According to the RPA on the bulk modulus (on r2SCAN's orbitals), Ba2ZnF6 (I4/mmm) has a bulk modulus K calculated within the RPA of 64.9 GPa.
According to r²SCAN, o-P2O5 has a net magnetization of 0.00 μB per atom.
At the r²SCAN level, SnTaS2 (P63/mmc) shows a cell volume per atom of 21.0 Å^3/atom. Experiment gives it a volume of 20.49 Å³/atom (diffraction).
According to r2SCAN+rVV10, K2MgBr4 (Cmmm) has a cell volume per atom of 36.1 Å^3/atom.
At the AMSET (on r2SCAN's bands) level, ScAsTe (Pnma) shows a μe in the photovoltaic cell of 305.9 cm²/Vs and a hole mobility in the cell of 372.2 cm²/Vs.
At the r²SCAN level, Mg4Rh3Ag (R-3m) shows a formation energy from the elements of -0.44 eV per atom.
At the r²SCAN level, the (213) surface plane of MnCuAl2 (I4/mmm) shows a WF of 4.41 eV.
At the r²SCAN level, the (511) surface plane of Cu13Ga2 (C2/m) shows a specific surface energy of 1.41 J/m2.
At the r²SCAN level, NaCo2S4 (Pm) shows a net magnetization of 0.00 μB per atom.
At the r²SCAN level, Lu6Mn23 (Fm-3m) shows a max. atomic moment of 3.75 Bohr magnetons, a magnetization of 0.82 T and an abs((N_↑ − N_↓)/(N_↑ + N_↓)) at EF of 64 %. Experiment gives Lu6Mn23 (Fm-3m) a saturation moment per atom of 0.317 μB (spontaneous magnetization).
At the HSE06 level, Ba4Fe4O11 (Amm2) shows an average altermagnetic splitting ⟨ΔE⟩ from HSE06 of 0.032 eV.
According to r²SCAN, the (10-10) surface of Hf6CoGa2 (P-62m) has a specific surface energy of 1.95 J/m2.
According to revTPSS, La2Rh3Ga (R-3m) has a net magnetization of 0.00 μB per atom.
At the r²SCAN level, Heusler Fe2TiGa shows a formation energy from the elements of -0.19 eV per atom.
According to r²SCAN, Sr3Ga2O6 (I4/mmm) has a calculated band gap of 1.78 eV.
According to r²SCAN, Th2S3 (Pnma) has a cell volume per atom of 23.5 Å^3/atom. In experiments on Th2S3 (Pnma), the volume is 23.61 Å³/atom (diffraction).
According to spin-polarised G0W0 from HSE06 (with r2SCAN+U's spin-orbit coupling added), ZnNi9O10 (P-1) has a CBM spin splitting (G0W0+SOC, HSE06 starting point) of 0.06 eV, an Eg (HSE06+G0W0+SOC) of 4.55 eV and an E(lowest empty d) − E_CBM (G₀W₀/HSE06 + SOC) of 0.80 eV.
According to HSE06 fit to orders, Monte Carlo, Cu11Mn13O32 (R3) (transition: Curie) has a Curie temperature from HSE06 energy mapping of 100 K.
According to r²SCAN, Mg16Al13 (I-43m) has a modulus of rigidity (G) of 30 GPa and an E of 76 GPa.
According to r²SCAN, alpha-Co2Si has an energy of the lowest non-altermagnetic order relative to the lowest altermagnetic order of -55.1 meV per magnetic atom.
According to r²SCAN, MgZn3O4 (Cm) has an incompressibility of 143 GPa.
At the r²SCAN level, MgGaF5 (C2221) shows a formation energy from the elements of -3.29 eV per atom.
At the r²SCAN level, TaRe (Pm-3m) shows a modulus of rigidity (G) of 160 GPa and an E of 407 GPa.
According to r²SCAN, MgAs2 (I4122) has a relative mass loss Δm/m0 for the first As removal step of 57.4 %.
According to r²SCAN, B1 NdSb has an incompressibility of 60 GPa.
According to the relaxation of a second structure type (r2SCAN), half-Heusler YPdSb has a change in DFT band gap on transformation to the ZrBeSi-type structure of -0.29 eV and a relative volume change on going to the ZrBeSi-type phase of -3.5 %.
At the the RPA on the bulk modulus (on r2SCAN's orbitals) level, CaNi12B6 (R-3m) shows a bulk modulus K calculated within the RPA of 176 GPa.
According to r²SCAN, the (103) surface plane of Cu4MnSe4 (I-42m) has a WF of 5.56 eV.
At the r²SCAN level, ZnInAlS4 (P3m1) (no spin) shows a cell volume per atom of 21.4 Å^3/atom.
According to r²SCAN, VMn2B4 (Immm) has a cell volume per atom of 8.2 Å^3/atom.
According to r²SCAN, Hf6Co8Be15 (R3m) has a net magnetization of 0.00 μB per atom.
At the r²SCAN level, ZnGaAlS4 (I-4) shows a net magnetization of 0.00 μB per atom.